{"formula": "α-ZrSi", "sg": "Pnma, No. 62", "xc": "PBEsol", "mean atomic volume [Å^3/atom]": 17.3, "lab value": "volume 17.41 Å³/atom (diffraction)"}